Simulation summary

According to rev-vdW-DF2, PtSiCSn (space group No. 160) (keeping the PbSiCSn lattice) has a mean nearest-neighbour distance of 2.123 angstrom and an average of the 7 shortest interatomic distances from the Pt site of 3.072 angstrom. According to PBE, CoNiSn2 intermetallic (space group No. 123) (remark: without LO-TO splitting) has a highest Γ-point phonon frequency of 166 cm⁻¹. At the r²SCAN level, SbGa3AlP5 (space group No. 160) shows an electronic DOS in a window of about ±0.2 eV centered on the Fermi energy of 0.343 states/eV per atom. At the rVV10 level, GeBi3SbTe7 (space group No. 156) ((0001)-plane biaxial strain: -2.25%) shows a length of lattice vector a of 4.338 angstrom, a cell length c of 24.76 angstrom, a crystal density of 7.054 g/cc, a mean nearest-neighbour distance of 3.087 angstrom, a d_min(Ge–first shell) of 3.037 angstrom and a longest center-to-vertex distance in the Ge coordination polyhedron of 3.044 angstrom. According to PBE, TiReSi (titanium rhenium silicide) (space group No. 189) ([0001] axis strained uniaxially by +1%) has a lowest optical phonon frequency at Γ (imaginary shown as negative) of 141.7 cm⁻¹. At the PET-MAD-S 1.6 (machine-learned potential) level, LiFeP (lithium iron phosphide) (space group No. 129) ([001] axis strained uniaxially by -3%) shows a strain energy Es of 4.033 meV/atom and a longitudinal stress in uniaxial tension (+) or compression (−) of -3.315 GPa. At the PBE+D3(BJ) level, Hf2SSeTe2 (space group No. 156) (remark: doubtful) shows an electronic DOS in a window of about ±0.2 eV centered on the Fermi energy of 0.267 states/eV per atom. Experiment gives AgPO3 (P21/c) a volume of 13.11 Å³/atom (diffraction). According to r²SCAN, silver metaphosphate (AgPO3) (space group No. 160) has an average volume per atom of 13.7 Å^3/atom. According to PBE0, SrCaTi2O6 (strontium calcium titanium oxide) (space group No. 63) (under biaxial strain of +2% in the (001) plane, other dimensions fixed) has a theoretical electronic band gap of 4.10 eV. According to PBEsol, a two-dimensional crystal of carbon (C) (remark: without LO-TO splitting) has a highest Γ-point phonon frequency of 1579 cm⁻¹. According to PBE, Ga5P3As2 (space group R3m) (-0.75% biaxial strain in the (0001) plane) has a strain along the (0001) plane normal of 0.318 %. At the HSE06@PBE level, Ga4Al3As7 (space group Cm) (-1.2% biaxial strain in the (100) plane) shows a theoretical min. direct gap of 2.089 eV. At the LDA level, WAs2 (space group I4/mmm) (remark: doubtful: it includes the strain energy of another functional's geometry) shows an E_f of 0.19 eV atom⁻¹. At the MACE-MPA-0 (machine-learned potential) level, hexagonal lanthanum oxide (space group No. 164) shows a relative energy vs. the Ia-3 polymorph of 26.21 meV/atom. At the r²SCAN level, SnZnSeTe (space group No. 6) shows an E_f of -0.38 eV atom⁻¹. At the PBE level, cubic calcium zirconate shows a theoretical electronic band gap of 3.30 eV. According to SCAN, GaScN2 (space group Pmc21) (on the lattice of GaAlN2) has a theoretical min. direct gap of 3.984 eV. At the r²SCAN level, Ta3Ti2C5 (tantalum titanium carbide) (space group No. 12) shows an E_f of -0.92 eV atom⁻¹. At the PET-MAD-S 1.6 (machine-learned potential) level, MgScS2I (space group No. 119) ((001)-plane biaxial strain: -1.5%) shows a strain energy Es of 2.278 meV/atom and a half-trace of the in-plane stress tensor (compression negative) of -0.931 GPa. Measurements on unstrained Ag2S (P21/c) find a band gap of 1.14 eV. At the HSE06 level, silver sulfide (Ag2S) (space group No. 63) ((001)-plane biaxial strain: -0.5%) shows a theoretical min. direct gap of 2.198 eV. According to MS2, MgCdSn2O6 (magnesium cadmium tin oxide) (space group No. 146) (at 8 GPa) has a hole effective mass mh* harmonically averaged over directions of 2.159 m_0. At the MACE-MPA-0 (machine-learned potential) level, PbSc2ZrO6 (lead scandium zirconium oxide) (space group No. 14) shows a lowest optical phonon frequency at Γ (imaginary shown as negative) of -88.85 cm⁻¹. At the PBEsol level, scandium aluminate (ScAlO3) (space group No. 8) (remark: doubtful: it includes the strain energy of another functional's geometry) shows an E_f of -3.20 eV atom⁻¹. At the PBE level, In2GaAlAs4 (indium gallium aluminum arsenide) (space group No. 156) shows an E_f of -0.29 eV atom⁻¹.